First-principles data

Q: What does DD-r2SCANH with spin-orbit coupling give for Ba2V2Te2O11 in P21/m (on the r2SCAN structure)?
A: The calculated least direct gap is 5.72 eV.

Experimentally, TiO2 (P42/mnm) has a smallest direct gap of 3.2 eV (rutile).
Task: estimate the optB86b-vdW result for rutile (titanium dioxide).
Answer: calculated least direct gap 1.84 eV

When AgBiP2S6 (P-1) is measured, the band gap is 1.7 eV (powder, 295 K, diffuse reflectance).
Task: estimate the DD-RSH-CAM with spin-orbit coupling result for AgBiP2S6 in P-1 (on the r2SCAN+rVV10 structure).
Answer: calculated least direct gap 2.11 eV

Q: What does r2SCAN0 give for CsLaP4O12 in P21?
A: The calculated least direct gap is 8.34 eV.

As measured, NaF (Fm-3m) has a band gap of 11.5 eV.
Task: estimate the DFT-HSE06 result for rock-salt NaF in Fm-3m (on the r2SCAN structure).
Answer: calculated least direct gap 8.64 eV

Experimentally, Ag8GeS6 (Pna21) has a band gap of 1.4 eV (single crystal).
Task: estimate the G₀W₀@r2SCAN, plus r2SCAN's shift by spin-orbit coupling result for argyrodite (Ag8GeS6) (structure relaxed at the r²SCAN level).
Answer: calculated least direct gap 1.49 eV

Q: What does HSE06, corrected for spin-orbit coupling give for full-Heusler Ru2HfSn?
A: The calculated least direct gap is 0.38 eV.

Q: What does B3LYP give for beta-sodium ferrite?
A: The calculated least direct gap is 4.56 eV.

As measured, RbSb (P212121) has a band gap of 0.88 eV.
Q: What does vdW-DF3-opt2 give for RbSb in P212121?
A: The calculated least direct gap is 0.57 eV.

Task: estimate the r2SCAN0 result for CsCl-type cesium auride in Pm-3m.
Answer: calculated least direct gap 2.73 eV

Task: estimate the PBE+D3 result for cubic perovskite rubidium manganese fluoride.
Answer: calculated least direct gap 2.97 eV

Measurements on TlBiS2 (R-3m) find a band gap of 0.4 eV.
Q: What does DFT-HSE06 give for thallium bismuth sulfide in R-3m (structure relaxed with r2SCAN+rVV10)?
A: The calculated least direct gap is 0.83 eV.

Q: What does DFT (LDA) give for Ba2ZnSi2O7 in C2/c?
A: The calculated least direct gap is 4.34 eV.

In the lab, CsSnCl3 (Pm-3m) shows a band gap of 2.83 eV (cubic perovskite, powder, 300 K, UV-visible diffuse reflectance).
Q: What does DFT-HSE06 give for cubic cesium tin trichloride?
A: The calculated least direct gap is 1.43 eV.

As measured, CdSnAs2 (I-42d) has a band gap of 0.26 eV (chalcopyrite, 298 K).
Task: estimate the G₀W₀@HSE06 result for chalcopyrite cadmium tin arsenide (HSE06-optimized structure).
Answer: calculated least direct gap 0.24 eV

In the lab, Ag5SbS4 (Cmc21) shows a band gap of 1.6 eV (stephanite).
Q: What does PBEsol-1/2 give for Ag5SbS4 in Cmc21 (on the r2SCAN structure)?
A: The calculated least direct gap is 1.85 eV.

Q: What does G₀W₀@HSE06 give for SrMg3SiN4 in I41/a (structure relaxed at the r²SCAN level)?
A: The calculated least direct gap is 4.95 eV.

Experiment gives RuP4 (P-1) a band gap of 0.64 eV (h, triclinic, powder, 400 to 550 K, thermal gap, twice the resistivity activation energy, resistivity vs temperature).
Q: What does vdW-DF2 give for β-ruthenium tetraphosphide?
A: The calculated least direct gap is 1.17 eV.

Task: estimate the r2SCAN+rVV10 result for Zn2MoO4(SeO3) in P21.
Answer: calculated least direct gap 4.08 eV

Task: estimate the r2SCAN0 result for Cd12Ge17B8O58 in P-4.
Answer: calculated least direct gap 5.32 eV

Q: What does DD-r2SCANH with spin-orbit coupling give for lanthanum oxytelluride in I4/mmm (structure relaxed at the r²SCAN level)?
A: The calculated least direct gap is 3.26 eV.

Q: What does r2SCANh give for Cd4As2I3 in Pa-3 (on the r2SCAN+rVV10 structure)?
A: The calculated least direct gap is 2.37 eV.

Task: estimate the PBE+D3 result for ZnB12O14(OH)10 in P21/c.
Answer: calculated least direct gap 5.90 eV

Task: estimate the HSE06, corrected for spin-orbit coupling result for BiVO2(SeO3)2 in P21/c (remark: it relaxed far from the starting structure).
Answer: calculated least direct gap 3.86 eV